Simulation summary

[HSE06 hybrid DFT] KAuF2 [R-3m]: calculated direct band gap = 5.25 eV
[r2SCAN meta-GGA] BiCd2VO6 [Cmc21]: mass density = 6.87 g/cc, decomposition energy (negative if stable) = -5 meV atom⁻¹, cohesion energy = 4.40 eV atom⁻¹
[r2SCAN meta-GGA] CaNiCuSi2 [I-4m2]: net magnetic moment μ = 0.00 μB/atom
[r2SCAN meta-GGA] NaAlSiS4 [I-4]: electronic part of the relative permittivity (ε_el) = 3.95, lowest optical phonon frequency ω_opt(Γ) = 90 cm-1, maximum zone-center phonon frequency with LO-TO splitting = 578 cm-1
[HSE06 hybrid DFT] antiperovskite Ca3PbO: E_g^HSE06 = 0.39 eV
[r2SCAN meta-GGA] AgAuI2 [P-4m2]: formation energy from the elements = -0.10 eV atom⁻¹
[r²SCAN+U] O3-NaCrO2: site magnetic moment (max.) = 2.45 μ_B, μ_0M = 0.00 T, E(lowest non-FM order) − E(FM) = -19 meV per magnetic atom
[r²SCAN+rVV10] Cs2Sn2BrCl5 [Pmc21]: cell volume per atom = 34.4 Å³ per atom
[r2SCAN meta-GGA] Cu2Sn3S7 [P63]: calculated band gap = 0.00 eV [expt.: Cu2Sn3S7 (phase not stated): band gap 0.93 eV]
[r²SCAN+rVV10] SrPbI4 [Pmc21]: formation energy from the elements = -1.30 eV atom⁻¹
[HSE06 hybrid DFT] AcGaO3 [Imma]: calculated band gap = 4.88 eV
[r2SCAN meta-GGA] Y2NbRu3 [R-3m] (remark: the magnetic order is undecided): net magnetic moment μ = 0.14 μB/atom
[r2SCAN meta-GGA] Lu2O2S [P-3m1]: mass density = 8.95 g/cc, decomposition energy (negative if stable) = -96 meV atom⁻¹, cohesion energy = 6.92 eV atom⁻¹ [expt.: density 8.9 g/cm³]
[DFT (PBE)] Ca2Zr2S5 [P-3m1]: cell volume per atom = 22.8 Å³ per atom
[r2SCAN meta-GGA] gersdorffite-P213 (NiAsS): cell volume per atom = 15.2 Å³ per atom [expt.: volume 15.34 Å³/atom (diffraction)]
[r2SCAN meta-GGA] Y2O2(CN2) [P63/mmc]: net magnetic moment μ = 0.00 μB/atom
[G₀W₀@r²SCAN] RbKNa2Br4 [R-3m], start: r²SCAN: lowest direct QP gap from one-shot GW starting from r2SCAN = 7.22 eV, difference between the direct and fundamental band gaps (G0W0 from r2SCAN) = 0.00 eV
[HSE06 hybrid DFT] BaSnP2Se6 [P21]: calculated direct band gap = 2.87 eV
[r2SCAN meta-GGA] BaPdGe [P213]: average 700–1350 nm optical absorption per particle volume for a small spherical nanoparticle in water = 6.9 μm² per μm³, average 400–700 nm optical absorption per particle volume for a small spherical nanoparticle in water = 18.3 μm² per μm³
[linear response in PBEsol] LiZrIn2 [P4/mmm]: λ_ep = 0.46
[r2SCAN meta-GGA] NaRh2P2 [I4/mmm]: cell volume per atom = 15.3 Å³ per atom
[r2SCAN meta-GGA] K3TaO4 [Pmn21]: mass density = 3.48 g/cc, decomposition energy (negative if stable) = 23 meV atom⁻¹, cohesion energy = 5.17 eV atom⁻¹
[PET-OMAD, quasi-harmonic to first order (on a structure that the potential relaxed and DFT didn't)] Zr3S [P-6m2]: orientationally averaged coefficient of linear thermal expansion α at 300 K from a machine-learned interatomic potential = 7.1 ppm/K, MLIP-predicted mean CLTE, 300 K to 1000 K = 7.6 ppm/K, MLIP-predicted mode-averaged Gruneisen parameter at T = 300 K = 1.12, MLIP-predicted coefficient of thermal expansion α_a at 300 K = 6.4 ppm/K, linear thermal expansion coefficient along the b axis at 300 K from a machine-learned potential = 6.4 ppm/K, axial thermal expansivity (1/c)(dc/dT) at 300 K from an ML potential = 8.6 ppm/K
[r²SCAN+rVV10] LaSe2 [P21/c]: mass density = 6.33 g/cc, decomposition energy (negative if stable) = -11 meV atom⁻¹, cohesion energy = 5.25 eV atom⁻¹